Computed values

rMS-RPBEl run on tin diselenide in No. 166, +3% strain applied along the [11-20] axis finished: calculated smallest direct gap = 0.793 eV [expt.: unstrained SnSe2 (P-3m1): smallest direct gap 1.62 eV (optical measurement)]
hybrid DFT (HSE06) run on ordered GeSe0.6Te0.4 in No. 12, at p = 1.5 GPa finished: calculated smallest direct gap = 0.409 eV
PBE0 run on SbAsSe4 in No. 2 finished: calculated smallest direct gap = 2.192 eV
r2SCAN0 run on Sc2LiAgTe4 in No. 46 finished: calculated smallest direct gap = 1.961 eV